Calculated properties

Crystal  Space group  Theory  Remark  Highest Γ-point phonon frequency [1/cm]  experiment
cubic ZnSe  -  SCAN  without LO-TO splitting  207  highest zone-centre phonon = 205 cm⁻¹ (zinc blende, powder, 300 K, Raman scattering)
pyrophanite (MnTiO3)  R-3  PBE+U  without LO-TO splitting  659  highest zone-centre phonon = 684 cm⁻¹ (ilmenite, ceramic, 300 K, Raman spectroscopy)
NdGaO3  Pnma  PBEsol, harmonic, on the crystal relaxed again in that  without LO-TO splitting  668  -
Ta4AlC3  P63/mmc  PET-OMAD, harmonic, on a structure that the potential relaxed and DFT didn't  without LO-TO splitting  717  highest zone-centre phonon = 685 cm⁻¹ (α, highest Raman-active mode, E1g, Raman spectroscopy)
zinc-blende GaAs  F-43m  revPBE+D3  without LO-TO splitting  269  highest zone-centre phonon = 268.2 cm⁻¹ (far-infrared ellipsometry)
K2NiF4-type Sr2TiO4  -  rVV10  without LO-TO splitting  537  highest zone-centre phonon = 578 cm⁻¹ (powder, Raman)
Be  P63/mmc  HSEsol  without LO-TO splitting  717  -
Ti3GeC2  P63/mmc  LDA  without LO-TO splitting  692  highest zone-centre phonon = 664 cm⁻¹ (highest Raman-active mode, A1g, Raman spectroscopy)
GdFeO3 perovskite  -  revPBE+D3  without LO-TO splitting  564  highest zone-centre phonon = 640.5 cm⁻¹ (powder, 80 K, Raman)
rock-salt LiBr  Fm-3m  r2SCAN+rVV10  without LO-TO splitting  176  LiBr (Fm-3m): highest zone-centre phonon = 170 cm⁻¹ (film, far-infrared transmission)
Rb2ZrF6  P-3m1  r2SCAN+D4  without LO-TO splitting  579  -
3C-SiC  F-43m  PBEsol  without LO-TO splitting  787  highest zone-centre phonon = 797.5 cm⁻¹ (3C (zinc blende), 292 K, FTIR reflectance)